Within DFT (PBEsol), TaTiC [P3m1] is found to have a mean atomic volume of 13.1 Å³/atom.
Within DFT (PBEsol), LuNi2Ga2 [I4/mmm] is found to have a mean atomic volume of 15.3 Å³/atom.
Within DFT (PBEsol), scheelite O$_{4}$SrW is found to have a mean atomic volume of 14.5 Å³/atom.
Measurements on ZnLa (Pm-3m) find a volume of 26.37 Å³/atom (diffraction). ZnLa [Pm-3m] was studied in DFT (PBEsol), where its mean atomic volume equals 25.2 Å³/atom.
Experimentally, BN (F-43m) at ambient pressure has a volume of 5.91 Å³/atom (diffraction). Within DFT (PBE), c-BN (at 4 GPa) is found to have a mean atomic volume of 5.9 Å³/atom.
When unstrained Nb (Im-3m) is measured, the volume is 17.98 Å³/atom (diffraction). Within DFT-LDA, Nb [Im$\bar{3}$m] (-1.5% biaxial strain in the (001) plane) is found to have a mean atomic volume of 17.0 Å³/atom.
Measurements on unstrained NZr (Fm-3m) find a volume of 11.99 Å³/atom (diffraction). rock-salt NZr [Fm$\bar{3}$m] (-2% biaxial strain in the (001) plane) was studied in r2SCAN meta-GGA, where its mean atomic volume equals 11.7 Å³/atom.
Experimentally, AsNi (P63/mmc) at ambient pressure has a volume of 14.07 Å³/atom (diffraction). Within DFT-LDA, niccolite (AsNi) (at 4 GPa) is found to have a mean atomic volume of 13.2 Å³/atom.
Experimentally, RuTi (Pm-3m) has a volume of 14.47 Å³/atom (diffraction). Within DFT (PBE), B2 RuTi [Pm$\bar{3}$m] is found to have a mean atomic volume of 14.7 Å³/atom.
When unstrained Li3Sb (Fm-3m) is measured, the volume is 17.75 Å³/atom (diffraction). Within PBEsol+D3(BJ), beta-Li$_{3}$Sb (-1.5% uniaxial strain along [111]) is found to have a mean atomic volume of 15.7 Å³/atom.
In the lab, Hg2Pt (P4/mmm) shows a volume of 21.33 Å³/atom (diffraction). Within r2SCAN meta-GGA, Hg$_{2}$Pt [P4/mmm] is found to have a mean atomic volume of 22.6 Å³/atom.
B$_{8}$HfTi$_{3}$ [P6/mmm] was studied in DFT-LDA, where its mean atomic volume equals 8.6 Å³/atom.
In the lab, Cl6Cs2NaY (Fm-3m) shows a volume of 30.97 Å³/atom (diffraction). elpasolite Cl$_{6}$Cs$_{2}$NaY was studied in PET-OMat-S (machine-learned potential), where its mean atomic volume equals 32.4 Å³/atom.
In experiments on unstrained CeO2 (Fm-3m), the volume is 13.18 Å³/atom (298 K, diffraction). ceria (CeO$_{2}$) (+1% uniaxial strain along [111]) was studied in LAK, where its mean atomic volume equals 13.8 Å³/atom.
In the lab, unstrained Na3SbSe4 (I-43m) shows a volume of 26.38 Å³/atom (diffraction). Within r2SCAN meta-GGA, cubic Na$_{3}$SbSe$_{4}$ [I$\bar{4}$3m] (+0.5% biaxial strain in the (001) plane) is found to have a mean atomic volume of 26.4 Å³/atom.
Within DFT (PBEsol), chalcopyrite Ga2PAs [I-42d] is found to have a mean atomic volume of 21.3 Å³/atom.
Within r2SCAN meta-GGA, Al$_{2}$CuRh [Fm$\bar{3}$m] is found to have a mean atomic volume of 13.2 Å³/atom.
As measured, unstrained O2Zr (P42/nmc) has a volume of 11.16 Å³/atom (diffraction). t-O$_{2}$Zr (+2% biaxial strain in the (001) plane) was studied in rVV10, where its mean atomic volume equals 12.0 Å³/atom.
Within MACE-MPA-0 (machine-learned potential), TiAgAl2 [P4/mmm] is found to have a mean atomic volume of 15.9 Å³/atom.
Within PET-MAD-S 1.6 (machine-learned potential), Al$_{2}$C$_{2}$Nb$_{3}$W [P3m1] is found to have a mean atomic volume of 14.2 Å³/atom.
Within r2SCAN meta-GGA, MoP$_{3}$ReTa [P$\bar{6}$] is found to have a mean atomic volume of 14.7 Å³/atom.
CHf$_{2}$N$_{2}$Zr [P3m1] was studied in PET-OMat-S (machine-learned potential), where its mean atomic volume equals 12.2 Å³/atom.
Experiment gives unstrained SnCu (P63/mmc) a volume of 19.33 Å³/atom (diffraction). Within DFT-LDA, NiAs-type SnCu [P63/mmc] (-2% uniaxial strain along [0001]) is found to have a mean atomic volume of 17.5 Å³/atom.
Within EAM (force field), Cu$_{2}$Pt [P$\bar{3}$m1] is found to have a mean atomic volume of 12.4 Å³/atom.
In experiments on unstrained CdTe (F-43m), the volume is 34.01 Å³/atom (diffraction). Within PET-OMat-S+D3(BJ) (machine-learned potential), zinc-blende CdTe (+0.5% biaxial strain in the (001) plane) is found to have a mean atomic volume of 34.8 Å³/atom.
Within SevenNet-l3i5 (machine-learned potential), GeSiSn$_{2}$ [P$\bar{4}$m2] (+1.2% biaxial strain in the (001) plane) is found to have a mean atomic volume of 28.3 Å³/atom.
Within DFT (PBEsol), CaPt$_{5}$ [P6/mmm] is found to have a mean atomic volume of 17.8 Å³/atom.
AlBP$_{2}$ [R3m] was studied in DFT-LDA, where its mean atomic volume equals 15.7 Å³/atom.
1T-S$_{2}$Sn (-0.5% biaxial strain in the (0001) plane) was studied in DFT-LDA, where its mean atomic volume equals 21.3 Å³/atom.
Measurements on Re (P63/mmc) find a volume of 14.71 Å³/atom (diffraction). Within DFT (PBEsol), hexagonal close-packed Re is found to have a mean atomic volume of 14.6 Å³/atom.
BaMg2As2 [C2/m] was studied in DFT (PBEsol), where its mean atomic volume equals 26.4 Å³/atom.
Measurements on FOY (R-3m) at ambient pressure find a volume of 13.10 Å³/atom (diffraction). rhombohedral FOY (at 5 GPa) was studied in DFT (PBEsol), where its mean atomic volume equals 12.4 Å³/atom.